{"formula": "tetragonal scandium oxybromide", "sg": "P4/nmm", "xc": "PBEsol", "remark": "without LO-TO splitting", "highest zone-center phonon [cm⁻¹]": 596}
{"formula": "HfAlSi", "sg": "P3212", "xc": "PET-OMat-S (machine-learned potential)", "remark": "doubtful: the cell is unstable against strain in DFT", "elastic constant C11 [GPa]": 157.1, "elastic constant C12 [GPa]": 77.44, "elastic constant C13 [GPa]": 72.63, "elastic constant C33 [GPa]": 203.9, "elastic constant C44 [GPa]": -12.19}
{"formula": "cubic CaYAgGa", "sg": "F4̄3m", "xc": "OFR2", "density of states within about 0.2 eV of the Fermi level [states/eV per atom]": 0.525, "mean Fermi velocity [10⁵ m/s]": 5.371}
{"formula": "tetragonal ScGaAlN₃", "sg": "I4mm", "case": "+1.5% equibiaxial strain in (110)", "xc": "PET-MAD-S 1.6+D3(BJ) (machine-learned potential)", "energy relative to the unstrained cell [meV/atom]": 5.770, "mean in-plane stress, positive in tension [GPa]": 6.075}
{"formula": "hexagonal BaPbSe₂", "sg": "P6₃/mmc", "xc": "r2SCAN", "formation energy [eV per atom]": -1.48}
{"formula": "monoclinic hafnia", "sg": "P2₁/c", "case": "pressure: 4 GPa", "xc": "r2SCAN", "calculated smallest direct gap [eV]": 4.747, "experimental value": "HfO2 (monoclinic, P21/c) at ambient pressure: smallest direct gap 5.61 eV (powder, 300 K, diffuse reflectance)"}
{"formula": "ZnH4O2BrCl", "sg": "Cm", "xc": "HSE06", "volume [Å³ per atom]": 14.2}
{"formula": "tetragonal Ga₂AlAsSb₂", "sg": "I4̄m2", "case": "uniaxial [110] strain of -1%", "xc": "r2SCAN", "volume [Å³ per atom]": 21.8}
{"formula": "rhombohedral ordered Mg₀.₅Cd₀.₅O", "sg": "R3m", "case": "+1.2% equibiaxial strain in (0001)", "xc": "r2SCAN", "energy relative to the unstrained cell [meV/atom]": 2.003, "mean in-plane stress, positive in tension [GPa]": 2.028}
{"formula": "monoclinic ordered CdSiP₀.₅Sb₀.₅As", "sg": "C2", "case": "uniaxial [010] strain of -1%", "xc": "HSE06", "lowest optical phonon at the zone centre (negative if imaginary) [cm⁻¹]": 50.79}
{"formula": "SrAuO2", "sg": "P4/mmm", "xc": "optPBE-vdW", "volume [Å³ per atom]": 15.7}
{"formula": "triclinic Zn₆S₂Te₃Se", "sg": "P1", "xc": "PBEsol", "highest zone-centre vibration of the computed cell [cm⁻¹]": 303.9, "energy of mixing from Zn3SSe2 and Zn3STe2 in the Cc structure [meV/atom]": 6.984, "hole mass (harmonic mean over directions) [m_e]": 0.254}
{"formula": "rhombohedral CuRhS₂", "sg": "R3̄m", "xc": "r²SCAN-L", "formation energy [eV per atom]": -0.46}
{"formula": "hexagonal ZrPdSi", "sg": "P6̄m2", "xc": "PBEsol", "elastic Debye temperature [K]": 417.9}
{"formula": "tetragonal Hf₂NbC₂N", "sg": "I4mm", "xc": "PBEsol", "bulk modulus [GPa]": 280}
{"formula": "tetragonal ordered CdS₀.₂₅Se₀.₂₅Te₀.₅", "sg": "P4̄2m", "case": "applied [001]–[100] shear of +6.75%", "xc": "HSE06", "remark": "without LO-TO splitting", "highest zone-center phonon [cm⁻¹]": 238}
{"formula": "cubic ordered Hf₀.₇₅Zr₀.₂₅RuSb", "sg": "P4̄3m", "xc": "r²SCAN+SOC", "volume [Å³ per atom]": 20.7}
{"formula": "Ca2Cd3Se4Te", "sg": "Cm", "xc": "SevenNet-l3i5 (machine-learned potential)", "bulk modulus [GPa]": 52}
{"formula": "cubic TiNiCo₄", "sg": "F4̄3m", "xc": "r²SCAN+rVV10", "remark": "doubtful", "density of states within about 0.2 eV of the Fermi level [states/eV per atom]": 1.112, "spin polarisation near the Fermi level [%]": -63.42, "largest spin moment on one atom [μB]": 1.787}
{"formula": "monoclinic yttrium(III) sulfide", "sg": "C2/c", "case": "at the lattice parameters of Sc₂S₃", "xc": "HSE06", "calculated band gap [eV]": 1.81, "experimental value": "unstrained Y2S3 (monoclinic, P21/m): band gap 2.58 eV"}
{"formula": "tetragonal MgCoNi₂C", "sg": "P4/mmm", "xc": "PBEsol+DMFT", "largest lasting moment of a d shell in the paramagnet [μB]": 0.350, "largest instantaneous moment of a d shell [μB]": 1.430, "mass enhancement of the quasiparticles": 1.486}
{"formula": "ZrNb2Si2", "sg": "P4/mbm", "xc": "PET-OMAD-S (machine-learned potential)", "shear modulus (Hill average) [GPa]": 100.6, "Young's modulus (Hill average) [GPa]": 248.8, "elastic constant C11 [GPa]": 304.9, "elastic constant C12 [GPa]": 81.74, "elastic constant C13 [GPa]": 96.86, "elastic constant C33 [GPa]": 258.6}
{"formula": "monoclinic ordered AlSCl₀.₅Br₀.₅", "sg": "Cm", "case": "+1.2% equibiaxial strain in (010)", "xc": "r²SCAN+D3(BJ)", "volume [Å³ per atom]": 25.6}
{"formula": "HgTe", "sg": "F-43m", "case": "+1% uniaxial strain along [111]", "xc": "PET-OMat-S (machine-learned potential)", "energy relative to the unstrained cell [meV/atom]": 0.769, "uniaxial stress, positive in tension [GPa]": 0.630}